Simulation summary

monoclinic In<sub>3</sub>BN<sub>4</sub> (Pm, monoclinic) by HSE => theoretical bandgap 0.99 eV
monoclinic ruthenium cobalt nickel silicide RuCo<sub>2</sub>NiSi<sub>8</sub> (C2/m, monoclinic), +1% isotropic strain within the (010) plane by GGA-PBE => average volume per atom 13.6 Å³/atom
alpha-cristobalite-like carbon dioxide (P4<sub>1</sub>2<sub>1</sub>2, tetragonal), -3.6% isotropic strain within the (001) plane by GGA-PBEsol => theoretical minimum direct band gap 6.692 eV
vacancy-ordered double perovskite cesium hexachlorostannate (Fm-3m, cubic) by HSE06@PBE => theoretical minimum direct band gap 3.988 eV [expt.: band gap = 3.9 eV (vacancy-ordered double perovskite)]
gallium antimonide by PET-OMAD-S+D3(BJ) (machine-learned potential) => average volume per atom 27.5 Å³/atom
tetragonal barium lanthanum manganese oxide Ba<sub>2</sub>La<sub>2</sub>MnO<sub>6</sub> (I4/mmm, tetragonal) by GGA-PBE (remark: doubtful: it includes the strain energy of another functional's geometry) => enthalpy of formation -2.72 eV per atom
ScZnAlO4 (R3m) by TPSS => theoretical bandgap 3.40 eV
wurtzite gallium phosphide (P6<sub>3</sub>mc, hexagonal), +2% (10-10) biaxial strain, out-of-plane dimension fixed by HSE06@PBE => theoretical bandgap 1.99 eV [expt.: GaP (P63mc): band gap = 2.19 eV (nanostructure, film, 10 K, photoluminescence excitation)]
KMgSb (P4/nmm) by PET-OMat-S (machine-learned potential) => single-crystal elastic constant C44 10.99 GPa, ν<sub>VRH</sub> 0.237, polycrystalline longitudinal elastic wave velocity v<sub>l</sub> 3.590 km s⁻¹, transverse sound velocity v<sub>t</sub> of the polycrystalline aggregate 2.107 km s⁻¹, Θ<sub>D</sub> (elastic) 217.7 K
tetragonal ordered Mg<sub>0.5</sub>Hg<sub>0.5</sub>I<sub>2</sub> (P-4m2, tetragonal) by vdW-DF2 => theoretical minimum direct band gap 1.581 eV
hexagonal ordered InGa<sub>0.5</sub>Al<sub>0.5</sub>O<sub>3</sub> (P-6m2, hexagonal), +3% [11-20] uniaxial strain by HSE06+D3(BJ)-ATM => theoretical bandgap 3.67 eV
trigonal ordered GaTe<sub>0.25</sub>Se<sub>0.5</sub>S<sub>0.25</sub> (P3m1, trigonal) by LDA => wavenumber of the lowest-lying optical phonon at the Brillouin zone centre (negative if imaginary) 13.67 cm-1